monoclinic Ca3Al2P4 (space group C2/c)
functional: DFT-r2SCAN
volume: 22.3 Å³/atom

trigonal Na2BaZnV2O8 (space group P-3m1)
functional: DFT-r2SCAN
volume: 13.5 Å³/atom

hexagonal LaCuSi (space group P6_3/mmc)
functional: DFT-r2SCAN
volume: 21.5 Å³/atom
lab value: volume = 21.41 Å³/atom (diffraction)

orthorhombic Sr2Pd2Al (space group Immm)
functional: DFT-PBE
volume: 25.1 Å³/atom
lab value: Sr2Pd2Al (Fdd2): volume = 24.52 Å³/atom (293 K, diffraction)

cubic CaLuAg2 (space group Fm-3m)
functional: DFT-r2SCAN
volume: 23.2 Å³/atom

tetragonal GaHfTe (space group P4/nmm)
functional: r2SCAN+rVV10
volume: 21.1 Å³/atom

RhIrP (space group F-43m)
functional: DFT-r2SCAN
volume: 14.1 Å³/atom

monoclinic Rb2In2S5 (space group C2/c)
functional: r2SCAN+rVV10
volume: 30.7 Å³/atom

half-Heusler MgPdSb
functional: DFT-r2SCAN
volume: 20.8 Å³/atom

trigonal CdBr2 (space group P-3m1)
functional: r2SCAN+rVV10
volume: 28.7 Å³/atom

tetragonal LaAgSi (space group I4_1md)
functional: r2SCAN+rVV10
volume: 23.6 Å³/atom

monoclinic Ca3Ga2N4 (space group C2/c)
functional: DFT-r2SCAN
volume: 13.6 Å³/atom

rhombohedral Li2Sr3Ni3P2 (space group R-3m)
functional: DFT-r2SCAN
volume: 20.3 Å³/atom

trigonal NaAlS2 (space group P3m1)
functional: r2SCAN+rVV10
volume: 21.2 Å³/atom

tetragonal Rb2BeGeO4 (space group I-4)
functional: DFT-r2SCAN
volume: 14.3 Å³/atom

orthorhombic LaPtGeSi2 (space group Imm2)
functional: DFT-r2SCAN
volume: 19.0 Å³/atom

cubic ZrRu3C (space group Pm-3m)
functional: DFT-r2SCAN
volume: 13.5 Å³/atom

orthorhombic YPS (space group Pnma)
functional: DFT-r2SCAN
volume: 19.7 Å³/atom

CdI2-type MgI2 (space group P-3m1)
functional: rev-vdW-DF2
volume: 34.3 Å³/atom
lab value: volume = 34.18 Å³/atom (150 K, diffraction)

monoclinic NaSbSe2 (space group C2/c)
functional: r2SCAN+rVV10
volume: 26.4 Å³/atom

La5Ni2Rh3 (space group Immm)
functional: r2SCAN+rVV10
volume: 23.5 Å³/atom

hexagonal RbLi3Pt6 (space group P-62m)
functional: DFT-PBE
volume: 19.7 Å³/atom

rhombohedral BiGaO3 (space group R-3)
functional: r2SCAN+rVV10
volume: 14.5 Å³/atom

trigonal Li3LaSb2 (space group P-3m1)
functional: DFT-r2SCAN
volume: 23.2 Å³/atom

orthorhombic BaLaNi2N2 (space group Pmc2_1)
functional: DFT-r2SCAN
volume: 18.0 Å³/atom

tetragonal CaPdH2 (space group P4/mmm)
functional: DFT-r2SCAN
volume: 12.0 Å³/atom

ThCr2Si2-type PrCo2Si2
functional: DFT-r2SCAN
volume: 15.7 Å³/atom

MgSb2As2 (space group P41212)
functional: DFT-r2SCAN
volume: 27.2 Å³/atom

tetragonal La2Ag (space group I4/mmm)
functional: DFT-PBE
volume: 31.0 Å³/atom

orthorhombic YHfPt2 (space group Pmmn)
functional: r2SCAN+rVV10
volume: 20.1 Å³/atom

monoclinic Ag10CdSb (space group C2/m)
functional: DFT-r2SCAN
volume: 18.4 Å³/atom

K3ScAs2 (space group Ibam)
functional: r2SCAN+rVV10
volume: 33.3 Å³/atom